Simulation summary

According to PET-MAD-S 1.6 (machine-learned potential), tetragonal Ca8AgAu3 [#89] has an atomic volume of 29.8 Å³/atom.
At the DFT (PBEsol) level, rhombohedral tetraindium tritelluride [#166] shows an atomic volume of 29.5 Å³/atom. Measurements on In4Te3 (Pnnm) find a volume of 31.62 Å³/atom (diffraction).
According to r2SCAN+rVV10, orthorhombic IrGe2 [#58] has an atomic volume of 17.0 Å³/atom.
At the DFT (LDA) level, tetragonal MgIn2SnAs4 [#121] (+0.5% biaxial strain in the (001) plane) shows an atomic volume of 27.3 Å³/atom.
According to DFT (r2SCAN), Al2TeSSe [Cc] (remark: doubtful: two programs disagree under PBEsol) has an atomic volume of 28.8 Å³/atom.
According to OFR2, rhombohedral Sc2Si3Ge [#166] has an atomic volume of 16.4 Å³/atom.
According to PBEsol+D4+SOC, Ga4PAsSb2 [Pmm2] has an atomic volume of 24.2 Å³/atom.
According to DFT (PBEsol), trigonal Sc3HfAl8 [#156] has an atomic volume of 17.5 Å³/atom.